r²SCAN run on monoclinic AsSb (space group #12) finished: volume per atom = 27 Å³ per atom [observed: AsSb (R-3m): volume = 25.35 Å³/atom (diffraction)]
GGA-PBEsol run on triclinic ZrTeSe (space group #1), P1 order with 58% unlike pairs finished: DOS near E_F (about ±0.4 eV) = 0.275 states/eV per atom, energy relative to the Cm ordering = -25.66 meV per atom
vdW-DF-cx run on Cu2ZnGeTe4 (space group I-42m), +0.5% biaxial strain in the (110) plane finished: strain energy per atom = 0.429 meV per atom, average in-plane stress (tensile positive) = 0.468 GPa
SOGGA run on CuGe2As3 (space group Cc), at 1 GPa finished: computed E_g = 0.0 eV
SCAN run on tetragonal AuIr3 (space group #123) (remark: doubtful: it includes the strain energy of another functional's geometry) finished: formation energy = 0.3 eV per atom
GGA-PBEsol run on tetragonal GaFe6Ta (space group #123), +3% uniaxial strain along [001], other dimensions held finished: mean nearest-neighbor separation = 2.510 angstrom, shortest Ta–X distance (X in the first shell) = 2.510 angstrom, longest Ta bond length in the first coordination shell = 2.703 angstrom
PBEsol+DMFT run on tetragonal Fe2BeSi (space group #123) finished: highest long-lived on-site d-electron moment in the paramagnetic (PM) phase = 0.358 Bohr magnetons, max. instantaneous d moment = 1.646 Bohr magnetons, quasiparticle mass enhancement = 1.514
GGA-PBEsol run on tetragonal GdYbLi2F8 (space group #82) (remark: 4f moments left out) finished: total magnetic moment per atom = 0.6 μB per atom